compound  symmetry  case  experiment  theory  remark  result
Li$_{2}$NbTe$_{4}$V  No. 187  -  -  r²SCAN0  doubtful: differences from other cells or methods may come from unequal k-meshes, smearings or other settings  calculated electronic band gap 1.3 eV
body-centered cubic tantalum  -  -  volume = 18.01 Å³/atom (diffraction)  MACE-MPA-0 (machine-learned potential)  -  average volume per atom 18 Å³ per atom
AsIrZr  No. 215  -  -  PET-OMat-S (machine-learned potential)  -  average volume per atom 20 Å³ per atom
Rb$_{3}$S$_{4}$Ta  No. 217  using the Rb$_{3}$TaSe$_{4}$ cell parameters  -  rMGGAC  -  reciprocal of the direction-averaged inverse hole effective mass 2.098 m_0
BaO$_{4}$Sr$_{3}$  No. 221  -  -  TASK  -  calculated smallest direct gap 3.952 eV
BaHIS  No. 186  -  -  SevenNet-0 (machine-learned potential)  -  single-crystal elastic constant C44 1.94 GPa; ν (Hill average) 0.401; longitudinal sound speed in the polycrystalline material 2.261 km/s; transverse wave speed c$_{T}$ in a polycrystalline solid 0.921 km/s; Debye temperature derived from elastic moduli 95.11 K
B1 gallium phosphide  -  -  GaP (F-43m): band gap = 2.25 eV (p-type)  r²SCAN+SOC  -  calculated electronic band gap 0.0 eV
Zr3SnN  Cmcm  -  -  r²SCAN  without LO-TO splitting  highest-frequency Γ mode without LO–TO splitting 502 cm-1
Au2Al3Zn  Pn-3m  -  -  GGA-PBEsol  doubtful  N(E) within ~0.4 eV of E$_{F}$ 0.353 states/eV per atom
AgLaSeTe  No. 166  -  -  GGA-PBEsol  -  reciprocal of the direction-averaged inverse hole effective mass 0.643 m_0
C$_{4}$MgN$_{8}$Sn$_{3}$  No. 166  -  -  LDA  -  average volume per atom 14 Å³ per atom
MoV$_{11}$  No. 71  -  -  LDA  -  N(E) within ~0.4 eV of E$_{F}$ 1.546 states/eV per atom
Re$_{2}$S$_{4}$Se$_{2}$Ti  No. 156  under 2 GPa  -  rev-vdW-DF2  -  average volume per atom 19 Å³ per atom
Ba$_{4}$HfO$_{12}$RuSn$_{2}$  No. 166  -  -  r²SCAN  -  a 5.905 angstrom; c-axis lattice parameter 29.55 angstrom; ρ$_{calc}$ 7.025 g/cc; avg. NN distance r$_{NN}$ 2.189 angstrom
Al$_{2}$GeO  No. 122  -  -  SevenNet-l3i5 (machine-learned potential)  -  bulk modulus 213 GPa
YPd5Se  P4/mmm  -1.5% uniaxial strain along [001]  -  HSE06  -  N(E) within ~0.2 eV of E$_{F}$ 0.315 states/eV per atom
HfTa5Si4  P4/m  -  -  WC  -  N(E) within ~0.2 eV of E$_{F}$ 0.511 states/eV per atom
Br$_{6}$KRe  No. 148  -  -  AM05  -  calculated electronic band gap 0.0 eV
Ir$_{6}$TaW  No. 187  under biaxial strain of +2% in the (0001) plane  -  r²SCAN  -  average volume per atom 15 Å³ per atom
CsZn₄P₂As  P4/mmm  -  -  PET-OMat-S (machine-learned potential)  -  lowest Γ-point phonon frequency excluding acoustic modes (imaginary reported as negative) 36.68 cm-1
Mn$_{2}$NbNi$_{4}$Ta  No. 123  [001] axis strained uniaxially by +1%  -  r²SCAN  -  total magnetic moment per atom 0.7 μB/atom
AgAl  P213  -  -  LDA  -  N(E) within ~0.2 eV of E$_{F}$ 0.213 states/eV per atom
AlGaRh$_{4}$Sc$_{2}$  No. 123  -  -  rSCAN  doubtful: it includes the strain energy of another functional's geometry  heat of formation -1.1 eV per atom
Ge$_{4}$Pt$_{2}$Ta$_{3}$Zr  No. 1  ordering with P1 symmetry, 44% of pairs unlike  -  GGA-PBEsol  -  average volume per atom 17 Å³ per atom